* ordered Si2.5Ge1.5C (R3m, #160): PET-OMAD-S (machine-learned potential) volume 16.3 Å3/atom
* strontium osmium bismuth oxide (Sr2OsBiO6) (R-3, #148): PBEsol volume 14.4 Å3/atom
* MgFePdPt (Pmmm): PET-OMat-S (machine-learned potential) volume 15.0 Å3/atom
* Sr2LiO2I (R-3m, #166): r²SCAN volume 23.8 Å3/atom
* RuCo2NiAl2 (P3m1), at 7.5 GPa: PBEsol volume 11.3 Å3/atom
* Y3Tl intermetallic (Pm-3m, #221): HSE06 volume 29.1 Å3/atom
* C10H6O6 (C2/c, #15), at a pressure of 3 GPa: BEEF-vdW volume 9.4 Å3/atom [lab value: C10H6O6 (C2/c) at ambient pressure: volume 10.47 Å³/atom (296 K, diffraction)]
* calcium iron bismuth oxide (CaFe2BiO6) (R3, #146), FM state: PBEsol (remark: doubtful) volume 10.8 Å3/atom
* molybdenum monocarbide (MoC) (P6_3/mmc, #194): MS2 volume 11.9 Å3/atom
* tantalum vanadium carbide (TaV2C2) (R-3m, #166): optPBE-vdW volume 11.3 Å3/atom
* ZrNb4 (C2/m): vdW-DF2 volume 20.1 Å3/atom
* C8H7NTe2 (P2_1, #4): r²SCAN+D3(BJ) volume 13.1 Å3/atom
* Cu6Sn2BiSb (P-6m2): LDA volume 17.2 Å3/atom
* MoMn2Al5 (I4/mmm), -4.5% uniaxial strain along [100]: HSE06 volume 14.6 Å3/atom
* C4H7BrINTe2 (Cc, #9): HSE06 volume 18.5 Å3/atom
* Co8Ga (I4/mmm): r²SCAN volume 11.1 Å3/atom
* Hf4C2TeSe (P-6m2): r²SCAN volume 16.7 Å3/atom
* HfPd8 intermetallic (I4/mmm, #139), +3% uniaxial deformation along [001]: PET-OMat-S (machine-learned potential) volume 15.8 Å3/atom
* Ti5Co6Ni (Immm), at 3 GPa: PET-MAD-S 1.6 (machine-learned potential) volume 12.1 Å3/atom
* manganese aluminum (MnAl) (P4/mmm, #123), +3% uniaxial deformation along [110]: PET-OMat-S (machine-learned potential) volume 13.4 Å3/atom
* ordered Y2Te0.75Se0.25 (Amm2, #38): MACE-MPA-0 (machine-learned potential) volume 26.9 Å3/atom
* ZrV5 (Cmmm): r²SCAN volume 14.8 Å3/atom
* Hg3S2Se (P6_3mc, #186), at a pressure of 2 GPa: SCAN volume 26.0 Å3/atom
* RhAg3Cu4 intermetallic (Pmm2, #25): PET-OMat-S (machine-learned potential) volume 14.4 Å3/atom